Simulation summary

compound & symmetry & case & theory & remark & magnetization M [Bohr magnetons per atom] & experiment \\
\hline
Hg1 Mg3 Mn2 S6 & P3m1 & - & LDA+U & not the ground state & 0.83 & - \\
MnPd2Pb & Fm-3m & +2.4% biaxial strain in the (001) plane, other dimensions held & PBEsol & - & 1.07 & - \\
Eu1 Mn2 Sb2 & P3m1 & - & r2SCAN+SOC & - & 1.39 & - \\
C1 Fe3 Pd1 & Pm-3m & - & HSE12 & - & 2.02 & - \\
L21 GdCu$_2$In & - & - & HSE06 & - & 1.78 & - \\
NaLiCoSnO4 & P2/m & - & PBEsol & - & 0.38 & - \\
Br2 Er1 H1 & P6$_3$/mmc & - & LDA (VWN) & - & 0.73 & - \\
H1 Ni1 Rb1 & Cmcm & - & PBEsol+SOC & - & 0.03 & - \\
Co2MnAl & P4/mmm & - & GAM & - & 1.28 & Co2MnAl (phase not stated): saturation moment per atom 0.99 μB (5 K, SQUID magnetometry) \\
Fe2 Pt1 & Fm-3m & - & SCAN & - & 2.36 & - \\
ErCoCu & Imma & - & HSE06 & doubtful: it relaxed to a cell whose proportions differ from the given one's by over 8% & 1.36 & - \\
cubic perovskite SrFeO$_3$ & - & - & r2SCAN+rVV10 & - & 0.78 & saturation moment per atom 0.7 μB (in a saturating field, 4 K, pulsed-field magnetization along [111]) \\
hexagonal Gd$_2$O$_3$ & P-3m1 & +3.38% [1-100]/[0001] shear strain & LDA & - & 2.80 & - \\
As2 Fe1 O1 & Pmc2$_1$ & -3.6% uniaxial strain parallel to [100] & r2SCAN+D3(BJ) & - & 0.00 & - \\
Co4 Ir3 Ni1 & C222 & - & HSE06 & doubtful: the cell isn't fully relaxed & 1.35 & - \\
Nb2Mn3Si & R-3m & - & HSE06 & doubtful: the cells may be in different spin or electronic states, so their differences needn't come from the stated change & 1.33 & - \\